DFT results

SnGe5Se6 (Pm), +1% biaxial strain in the (001) plane by PET-OMat-S (machine-learned potential) => volume per atom 25.2 A^3/atom
γ-P3N5, (001) in-plane biaxial strain of -2.4% by PET-OMat-S+D3(BJ) (machine-learned potential) => volume per atom 8.9 A^3/atom [observed: unstrained P3N5 (Imm2): volume 9.25 Å³/atom (diffraction)]
FeNi2O4 (Fd-3m, no. 227), (001) in-plane biaxial strain of -0.8% by PBE (remark: doubtful) => volume per atom 9.5 A^3/atom
SrVAs2 (P2_1/c, no. 14) by r²SCAN => volume per atom 27.5 A^3/atom
KTiPBr (R3m, no. 160) by MACE-MPA-0 (machine-learned potential) => volume per atom 25.1 A^3/atom
Ag5SbS4 (Cmc2_1, no. 36), (010) in-plane biaxial strain of -1% by PBEsol => volume per atom 19.8 A^3/atom [observed: unstrained Ag5SbS4 (Cmc21): volume 20.80 Å³/atom (diffraction)]
wurtzite AlAs (P63mc), -2% biaxial strain in the (10-10) plane by SevenNet-l3i5+D3(BJ) (machine-learned potential) => volume per atom 22.3 A^3/atom [observed: unstrained AlAs (F-43m): volume 22.67 Å³/atom (diffraction)]
MgC2 (I4/mmm, no. 139) by rSCAN => volume per atom 12.1 A^3/atom
AlBN2 (P3m1, no. 156) by rev-vdW-DF2 => volume per atom 8.2 A^3/atom
Fe3PtNi8 (Pmmm, no. 47), (001) in-plane biaxial strain of -3% by MACE-MPA-0 (machine-learned potential) => volume per atom 11.3 A^3/atom
FePS3 (C2/m, no. 12), (001) in-plane biaxial strain of +1.5% by rVV10 => volume per atom 20.1 A^3/atom [observed: unstrained FePS3 (C2/m): volume 19.73 Å³/atom (diffraction)]
ordered Cd0.5Zn0.5S (R-3m, no. 166) by SevenNet-0 (machine-learned potential) => volume per atom 18.7 A^3/atom
TiSe2O6 (P2_1/c, no. 14) by PBEsol => volume per atom 14.1 A^3/atom [observed: volume 13.75 Å³/atom (diffraction)]
LiICl2 (R-3m, no. 166) by PBE+D3(BJ) => volume per atom 31.0 A^3/atom
Co3Au3Sn2 (R3m, no. 160), at 4 GPa by PET-OMat-S (machine-learned potential) => volume per atom 17.0 A^3/atom
ScYO3 (R3c, no. 161) by SevenNet-l3i5 (machine-learned potential) => volume per atom 13.2 A^3/atom